{"compound": "Tl₃BiTe₄", "space_group": "I4/mmm", "method": "HSE06", "remark": "without LO-TO splitting", "maximum zone-center phonon frequency (no LO-TO splitting) [cm⁻¹]": 100}
{"compound": "HfPdAl₂", "space_group": "P4/mmm", "system": "at the lattice parameters of HfPdGa₂", "method": "r2SCAN", "remark": "without LO-TO splitting", "maximum zone-center phonon frequency (no LO-TO splitting) [cm⁻¹]": 333}
{"compound": "AuHg₂InTe₄", "space_group": "I4̄2m", "method": "r2SCAN", "remark": "without LO-TO splitting", "maximum zone-center phonon frequency (no LO-TO splitting) [cm⁻¹]": 160}
{"compound": "ZrAgGa₂", "space_group": "P4/mmm", "system": "at 1.5 GPa", "method": "HISS", "remark": "without LO-TO splitting", "maximum zone-center phonon frequency (no LO-TO splitting) [cm⁻¹]": 233}
{"compound": "TiNbCoSi2", "space_group": "I-4m2", "system": "at 5 GPa", "method": "PBEsol", "remark": "without LO-TO splitting", "maximum zone-center phonon frequency (no LO-TO splitting) [cm⁻¹]": 579}
{"compound": "MoWSi₂C₄", "space_group": "P3m1", "method": "HSE06", "remark": "without LO-TO splitting", "maximum zone-center phonon frequency (no LO-TO splitting) [cm⁻¹]": 840}
{"compound": "trigonal barium silicide", "method": "HISS", "remark": "without LO-TO splitting", "maximum zone-center phonon frequency (no LO-TO splitting) [cm⁻¹]": 427, "experiment": "BaSi2 (orthorhombic, Pnma): highest zone-centre phonon = 486 cm⁻¹ (film, Raman microscopy)"}
{"compound": "Mg₂Cd₂ZnSe₅", "space_group": "Imm2", "method": "PBEsol", "remark": "without LO-TO splitting", "maximum zone-center phonon frequency (no LO-TO splitting) [cm⁻¹]": 322}
{"compound": "Mo3SnS7Te", "space_group": "P3m1", "system": "+0.5% uniaxial strain along [1-100]", "method": "rVV10", "remark": "without LO-TO splitting", "maximum zone-center phonon frequency (no LO-TO splitting) [cm⁻¹]": 414}
{"compound": "LaScNi₂Al₂", "space_group": "P3̄m1", "method": "MACE-MPA-0 (machine-learned potential)", "remark": "without LO-TO splitting", "maximum zone-center phonon frequency (no LO-TO splitting) [cm⁻¹]": 292}
{"compound": "Hf₂CrPd", "space_group": "Fm3̄m", "method": "r2SCAN", "remark": "without LO-TO splitting", "maximum zone-center phonon frequency (no LO-TO splitting) [cm⁻¹]": 204}
{"compound": "ZrCu5Ga", "space_group": "P4/mmm", "method": "PBEsol", "remark": "without LO-TO splitting", "maximum zone-center phonon frequency (no LO-TO splitting) [cm⁻¹]": 247}
{"compound": "D022 TaPd3", "space_group": "I4/mmm", "system": "+3.6% uniaxial strain along [100], other dimensions held", "method": "EAM (force field)", "remark": "without LO-TO splitting", "maximum zone-center phonon frequency (no LO-TO splitting) [cm⁻¹]": 170}
{"compound": "Pt₃Cd₂", "space_group": "P3̄m1", "method": "PBEsol", "remark": "without LO-TO splitting", "maximum zone-center phonon frequency (no LO-TO splitting) [cm⁻¹]": 185}
{"compound": "MgCu₂SiTe₃Se", "space_group": "Cm", "method": "HSE06", "remark": "without LO-TO splitting", "maximum zone-center phonon frequency (no LO-TO splitting) [cm⁻¹]": 386}
{"compound": "Fr₂CuAgO₄", "space_group": "Amm2", "method": "HSE06", "remark": "without LO-TO splitting", "maximum zone-center phonon frequency (no LO-TO splitting) [cm⁻¹]": 655}